Simulation summary

Al3GaO12Y4 (P-1, triclinic) by r2SCAN meta-GGA → highest zone-center phonon frequency of the computed cell 723.7 cm-1, excess enthalpy over a mechanical mixture of Pnma YGaO3 and Pnma YAlO3 4.485 meV/atom
KSe2Y (R3m, rhombohedral) by DFT (PBEsol) → mean atomic volume 28.4 Å3/atom
AgSb (P21/m, monoclinic) by DFT (PBEsol) → calculated bandgap 0.00 eV
Cu2O (Fm-3m, cubic) by optB88-vdW → mean atomic volume 11.4 Å3/atom; vs expt.: Cu2O (Pn-3m): volume 12.97 Å³/atom (diffraction)
Cl6GaMgTl (P312, trigonal) by DFT (PBEsol) → Debye temperature from elastic constants 182.2 K
CIrV2 (R3m, rhombohedral), uniaxial strain ∥ [11-20]: -0.5% by r2SCAN+SOC → N(E) within ~0.2 eV of EF 0.489 states/eV per atom, mean Fermi velocity ⟨vF⟩ 3.203 10⁵ m/s
MnNi7 (Fm-3m, cubic), -2.25% (001) biaxial strain, out-of-plane dimension fixed by MEAM (force field) (remark: without LO-TO splitting) → highest-frequency Γ mode without LO–TO splitting 361 cm-1
YScAl2N4 (C2/m) by DFT (PBEsol) → mean atomic volume 10.6 Å3/atom
AsCuSr (P63/mmc, hexagonal) by r2SCAN meta-GGA → cell parameter a 4.247 Å, c 8.570 Å, calculated density 5.610 g/cc, average nearest-neighbour interatomic distance 2.720 Å; vs expt.: a = 4.273 Å (X-ray diffraction)
Ge4MoNbTi6 (C2/m, monoclinic) by HSE06 hybrid DFT → mean atomic volume 15.6 Å3/atom
Ru7Cu (Fm-3m) by LAK (remark: doubtful) → N(E) within ~0.2 eV of EF 1.387 states/eV per atom
AsGaIn4P4 (R3m, rhombohedral) by r2SCAN meta-GGA → conduction-band effective mass 0.07 m_0
FeIn2RuSc2 (Amm2, orthorhombic), uniaxial strain ∥ [100]: +1.2% by DFT-LDA → mean atomic volume 16.9 Å3/atom
CaF2 (Fm-3m, cubic), (110) in-plane biaxial strain of +2% by HSE06 hybrid DFT → calculated bandgap 9.21 eV; vs expt.: unstrained CaF2 (Fm-3m): band gap 12.0 eV (approximate value)
KGaSe2 (I4/mcm) by HISS → calculated direct band gap 3.793 eV, mh* (harmonic average over directions) 0.727 m_0
GeZr (Cmcm, orthorhombic), (001) in-plane biaxial strain of +3% by PET-OMAD-S (machine-learned potential) → mean atomic volume 18.9 Å3/atom